NaBa7Bi3Se3 in R3
functional: r²SCAN
volume per atom: 39 Å³/atom

alpha-FeNaO2 in R-3m, no. 166
functional: r2SCAN+U
volume per atom: 11 Å³/atom
measured: FeNaO2 (Pna21): volume = 13.60 Å³/atom (diffraction)

Ba3RaO4 in Pm-3m, no. 221
functional: r²SCAN
volume per atom: 22 Å³/atom

Co2MnN3 in Cc
functional: r²SCAN
volume per atom: 10 Å³/atom

TcLi48O22N in Pm, no. 6
functional: r²SCAN
volume per atom: 8 Å³/atom

Ti4Ru2RhPb2 in I4/mmm
functional: r²SCAN
volume per atom: 18 Å³/atom

GeSi2P4 in I4/m, no. 87
functional: r²SCAN
volume per atom: 28 Å³/atom

Sc2Ru3Sn2 in I4/mmm
functional: r²SCAN
volume per atom: 18 Å³/atom

Co2Mg3Ge in Fd-3m, no. 227
functional: r²SCAN
volume per atom: 16 Å³/atom

Al3InCaSi5O16 in P-1, no. 2
functional: r2SCAN+rVV10
volume per atom: 14 Å³/atom

AlLuTeS2 in R-3m, no. 166
functional: HSE06+D3
volume per atom: 26 Å³/atom

Rb2In3Re5O20 in C2
functional: r²SCAN
volume per atom: 18 Å³/atom

Sc6GeS3 in P21/m
functional: r2SCAN+rVV10
volume per atom: 20 Å³/atom

Au2Hf3C2 in R-3m, no. 166
functional: r²SCAN
volume per atom: 16 Å³/atom

Zr5Te4 in I4/m, no. 87
functional: r²SCAN
volume per atom: 25 Å³/atom
measured: volume = 24.74 Å³/atom (293 K, diffraction)

RhTaO4 in P2/c
functional: r²SCAN
volume per atom: 11 Å³/atom

Zn3Sr4Si20 in Pm-3n, no. 223
functional: r²SCAN
volume per atom: 20 Å³/atom

In3Zr7N2 in Cmmm, no. 65
functional: r²SCAN
volume per atom: 19 Å³/atom

Sc5Lu5CaSiO18 in Cm, no. 8
functional: r2SCAN0
volume per atom: 13 Å³/atom

Ti4YSrBaKO12 in Amm2, no. 38
functional: HSE
volume per atom: 13 Å³/atom

W6Ti12Pb2N21 in P-3, no. 147
functional: r²SCAN
volume per atom: 11 Å³/atom

Ti2AlO in P63/mmc, no spin
functional: r²SCAN
volume per atom: 13 Å³/atom

LuCaSi2 in P21/m, no. 11
functional: r²SCAN
volume per atom: 21 Å³/atom

Fe3Co2Si3 in P63/mcm
functional: r²SCAN
volume per atom: 11 Å³/atom